Computed values

| Crystal | Symmetry | System | Functional | Mean atomic volume [A^3/atom] | observed |
|---|---|---|---|---|---|
| CuInS2 | R3m | - | PET-OMAD-S (machine-learned potential) | 20.7 | CuInS2 (I-42d): volume 21.04 Å³/atom (diffraction) |
| Cu2CdSiS2TeSe | P1 | - | PBEsol | 21.4 | - |
| C4Nb7Mo | P3m1 | - | PET-MAD-S 1.6 (machine-learned potential) | 13.9 | - |
| CaPdGa2Ge | I4mm | - | optB88-vdW | 20.2 | - |
| Ta5Ti3C4 | Cm | - | PBEsol | 13.3 | - |
| SnZnSe2 | Cm | - | WC | 27.2 | - |
| Sn2Ge5C | Cmm2 | - | SOGGA | 22.0 | - |
| LuCuGe | P6_3mc | - | PET-MAD-S 1.6 (machine-learned potential) | 17.6 | - |
| ordered Na1.5Li0.5Se | P-4m2 | - | r²SCAN | 24.0 | - |
| hexagonal ZrO | - | - | LDA | 12.4 | ZrO (Fm-3m): volume 12.33 Å³/atom (diffraction) |
| Y3SbTe2 | Immm | - | MACE-MPA-0 (machine-learned potential) | 29.7 | - |
| InCu2Sb | R-3m | - | MS0 | 18.6 | - |
| Hg4SSeTe2 | I-42m | - | r²SCAN | 31.5 | - |
| Mg6SeTe5 | R3 | biaxial ε∥ = +3%, (10-10) plane | BEEF-vdW | 34.6 | - |
| ordered Sn0.5Ge0.25Si0.25 | P-6m2 | - | HSE06 | 27.9 | - |
| HfZr2Rh6Ga3 | Immm | P = 7.5 GPa | r2SCAN+D3(BJ)+SOC | 14.7 | - |
| Sc5Co4Ni | P4/mmm | +0.8% [100] uniaxial strain | HISS | 16.9 | - |
| Ga4SiGeSe2 | I-4 | - | HSE06 | 23.7 | - |
| D03 Fe3Ga | Fm-3m | - | LDA | 10.9 | Fe3Ga (Pm-3m): volume 12.67 Å³/atom (diffraction) |
| Sr3Mg2Cu2As4 | P-3m1 | - | r²SCAN | 23.4 | - |
| Be2HF3 | C2 | - | r²SCAN | 11.5 | - |
| Mg5S3SeTe | Imm2 | - | HSE06 | 25.4 | - |
| Cd2SiTe4 | I-42m | - | GAM | 37.9 | - |
| In4PN2Sb | P-4m2 | - | r²SCAN | 22.0 | - |